Computed values

| compound | space group | system | method | remark | result | experiment |
|---|---|---|---|---|---|---|
| In2GaAs3 | Imm2 | +1% biaxial strain in the (001) plane | DFT-PBE | - | V/N 28 Å3/atom | - |
| Si$_5$C$_3$ | Pm, No. 6 | uniaxially strained by +2% along [100], zero transverse strain | rSCAN | - | DOS near E$_F$ (about ±0.2 eV) 0.127 states/eV per atom | - |
| paraelectric LiNbO3 | R-3c | - | DFT-PBEsol | - | V/N 11 Å3/atom | volume = 10.29 Å³/atom (diffraction) |
| Sr2TiNbO6 | P4/mmm | +1.5% biaxial strain in the (001) plane | DFT-PBE | - | DOS near E$_F$ (about ±0.2 eV) 0.214 states/eV per atom; strain energy per atom 6.020 meV/atom; mean in-plane stress (negative in compression) 5.160 GPa | - |
| Mn$_2$PdSSe$_2$ | P3m1, No. 156 | - | DFT-PBEsol | - | DOS near E$_F$ (about ±0.2 eV) 0.339 states/eV per atom; spin polarisation in the vicinity of the Fermi level 59.49 %; largest local spin magnetic moment μ$_{spin}$ 3.734 μ_B | - |
| PtNi$_3$Al$_4$ | P4/mmm, No. 123 | (001) plane strained biaxially by +2.4% | DFT-PBEsol | doubtful: it includes the strain energy of another functional's geometry | strain energy per atom 6.708 meV/atom | - |
| InGa$_3$Se$_2$S$_2$ | P3m1, No. 156 | - | r2SCAN+D3(BJ) | - | average electronic part of the relative permittivity 6.666; direction-averaged n(0) 2.582 | - |
| CdMnSe$_2$ | R3m, No. 160 | - | SCAN | - | largest local spin magnetic moment μ$_{spin}$ 4.460 μ_B | - |
| Sn$_2$GeSiO$_8$ | C2, No. 5 | - | MACE-MPA-0+D3(BJ) (machine-learned potential) | - | V/N 16 Å3/atom | - |
| SnGeSi$_2$O$_8$ | P1, No. 1 | uniaxial strain ∥ [001]: +1.5% | DFT-PBE | - | V/N 19 Å3/atom | - |
| W$_3$Mo$_5$N$_8$ | Cm, No. 8 | (001) plane strained biaxially by +2% | DFT-PBEsol | - | longest W bond length in the first coordination shell 2.236 angstrom; lattice strain perpendicular to the (001) planes -1.399 % | - |
| V$_2$OTeI$_2$ | P4mm, No. 99 | - | r2SCAN+rVV10 | - | V/N 23 Å3/atom | - |
| trigonal Te | P3121 | -2% uniaxial strain along [11-20] | PBE+D3 | - | lowest Γ-point phonon frequency excluding acoustic modes (imaginary reported as negative) 76.23 cm-1 | - |
| TiMoRu$_2$ | P4/mmm, No. 123 | uniaxial strain ∥ [001]: +1% | DFT-PBE | doubtful | strain energy per atom 0.845 meV/atom | - |
| WTaS$_3$Se | P3m1, No. 156 | - | DFT (r2SCAN) | doubtful: it includes the strain energy of another functional's geometry | enthalpy of formation -1.0 eV/atom | - |
| Hg2CuTi-type Ti$_2$CoSi | - | (001) plane strained biaxially by +2% | DFT (LDA) | - | total magnetic moment per atom 0.7 μ_B/atom | - |